First-principles data

compound, space group, system, experiment, functional, remark, result
PdPt7, #225, -, -, HSEsol, -, "near-Fermi-level density of states (DOS, window half-width ≈ 0.2 eV) 1.023 states/eV per atom"
TiIrGe, P-6m2, -, -, DFT-PBEsol, -, softest optical mode frequency at q = 0 (negative if unstable) 108.4 1/cm
AlCo5, #189, under biaxial strain of -2% in the (0001) plane, -, MS-PBEl, -, "near-Fermi-level density of states (DOS, window half-width ≈ 0.2 eV) 0.840 states/eV per atom; spin polarisation of the electronic states near the Fermi level -53.96 %; maximum site-projected spin moment 1.626 μ_B"
Cu2Se3Si, #8, "Cm site ordering, fraction of unlike pairs = 50%", -, hybrid DFT (HSE06), doubtful: it includes the strain energy of another functional's geometry, enthalpy of formation -0.3 eV atom⁻¹
PdRb2S2, #36, -, -, PET-OMat-S (machine-learned potential), -, volume 28 Å3/atom
C2H3AgClN, #11, -, -, rev-vdW-DF2, -, theoretical bandgap 3.2 eV
Nb2NiO6, #136, -, -, N12, doubtful: it includes the strain energy of another functional's geometry, energy relative to the Cmmm ordering -34.04 meV/atom
Al2GaN5Sc2, #166, -, -, PET-OMat-S (machine-learned potential), -, softest optical mode frequency at q = 0 (negative if unstable) 104.7 1/cm
Y2ScNi9, R-3m, at 6 GPa, -, DFT (r2SCAN), -, "near-Fermi-level density of states (DOS, window half-width ≈ 0.4 eV) 0.783 states/eV per atom; spin polarisation of the electronic states near the Fermi level -25.97 %; maximum site-projected spin moment 0.274 μ_B"
CCrN5NbW4, #6, -, -, DFT (r2SCAN), -, enthalpy of formation -0.5 eV atom⁻¹
AlIn4P2Sb3, #5, -, -, PET-OMAD-S (machine-learned potential), -, Debye temperature from elastic wave velocities 231.1 K
Ge2Ta2W, #127, -, -, hybrid DFT (HSE06), -, "near-Fermi-level density of states (DOS, window half-width ≈ 0.2 eV) 0.398 states/eV per atom; Hill shear modulus 113.3 GPa; Hill-averaged Young's modulus 290.7 GPa; C11 373.4 GPa; C12 162.2 GPa; C13 163.0 GPa"
Ge5NbSiTi2, #5, P = 4 GPa, -, DFT-PBEsol, -, volume 15 Å3/atom
Hg3S7SeZn5, #156, -, -, DFT-PBEsol, -, volume 22 Å3/atom
CoPd, P4/nmm, -, "CoPd (alloy, Fm-3m): saturation moment per atom = 1.165 μB (magnetic induction)", HISS, -, net magnetization 1.2 μB per atom
CuF2, Cmce, -, CuF2 (P21/c): volume = 11.45 Å³/atom (diffraction), optB88-vdW, not the ground state; doubtful, volume 12 Å3/atom
B4N5Sc, #44, -, -, DFT-PBEsol, -, absorption index k at 193 nm 1.443
Ba2O6RuTi, #123, -, -, MACE-MPA-0 (machine-learned potential), -, compression modulus 163 GPa
Hg3Mg2Si4Sr2Zn, #8, keeping the Sr2Mg2ZnCu3Si4 lattice, -, PET-OMat-S (machine-learned potential), -, Hill shear modulus 37.46 GPa; Hill-averaged Young's modulus 100.5 GPa; Poisson's ratio (Hill) 0.341; longitudinal sound velocity v_l (polycrystalline) 4.598 km/s; v_t (polycrystal) 2.257 km/s; Debye temperature from elastic wave velocities 283.4 K
SnSiC4N8, P-43m, -, -, r²SCAN+D3(BJ), -, theoretical bandgap 4.4 eV
I4MgV, #10, -, -, r²SCAN+D3(BJ)+SOC, -, maximum site-projected spin moment 2.666 μ_B; maximum absolute m_orb over all atomic sites 0.014 μ_B
GeHfPt, #62, -, -, PET-MAD-S 1.6 (machine-learned potential), -, compression modulus 166 GPa
Al6CoNi, #160, -, -, DFT-PBEsol, -, net magnetization 0.1 μB per atom
AlNb3, #123, -, -, r²SCAN-L, doubtful, mean Fermi velocity ⟨v_F⟩ 3.331 10⁵ m/s